Calculated properties

We ran DFT-PBE on RuTi [Pm3̄m] (constrained to the RuAl lattice) (remark: without LO-TO splitting) and found that its highest Γ-point phonon frequency is 260 1/cm.
When RuCoPt₂Si₈ [P2/m] is calculated with PET-OMat-S (machine-learned potential) (remark: without LO-TO splitting), the highest Γ-point phonon frequency is 383 1/cm.
When BiSb3Se2Te4 [Imm2] (at 0.5 GPa) is calculated with DFT (LDA), the density of states within about 0.2 eV of the Fermi energy is 0.582 states/eV per atom.
When Li₃Ga [Fm3̄m] is calculated with DFT-PBEsol, the enthalpy of formation is -0.2 eV/atom.
We ran DFT-PBEsol on Sr₂HfTiO₆ [P4/mmm] ((001) in-plane biaxial strain of +2%) and found that its average in-plane stress (σxx + σyy)/2 (tensile > 0) is 7.311 GPa.
We ran rVV10 on TiCrS₄ [P6̄m2] (remark: doubtful) and found that its calculated VBM–CBM gap is 0.0 eV.
We ran SCAN on Na2CuF4 [P21/c] (+1% uniaxial strain along [010]) and found that its calculated VBM–CBM gap is 2.1 eV.
When ordered Sc₀.₇₅Al₀.₂₅N [R3̄m] (under uniaxial strain of -1.5% in the [112̄0] direction) is calculated with DFT-PBE, the lattice parameter c is 30.56 Å, the D_calc is 4.235 g/cc, the mean nearest-neighbour (NN) spacing is 2.178 Å, the shortest bond length from Al to its first coordination sphere is 2.105 Å, the longest Al–neighbour distance in the first coordination sphere is 2.162 Å and the average lateral strain is 0.334 %.
We ran DFT-PBE on InNbO₄ [Cmmm] and found that its enthalpy of formation is -2.3 eV/atom.
We ran DFT-PBEsol on HfSnS₄ [R3̄m] and found that its volume per atom is 21 Å3/atom.
We ran PBE+D3(BJ) on SbTaCl₈ [P2/m] (remark: doubtful) and found that its electron effective mass m* is 0.65 m0.
When TiMoS4 [Cm] is calculated with DFT (LDA), the volume per atom is 17 Å3/atom.
We ran PBE+U on Ba₄FeVO₈ [Cmmm] and found that its largest local spin magnetic moment μ_spin is 4.260 μ_B.
We ran DFT-PBEsol on InGaO₃ [R3c] ((101̄0) in-plane biaxial strain of -1%) and found that its volume per atom is 11 Å3/atom. Experimentally, unstrained InGaO3 (P63/mmc) has a volume of 11.42 Å³/atom (diffraction).
We ran PET-OMat-S (machine-learned potential) on MgCo6Sn6 [P6/mmm] and found that its enthalpy of formation is 0.0 eV/atom.
We ran RPBE on Al₂Re [P3̄m1] and found that its enthalpy of formation is -0.1 eV/atom.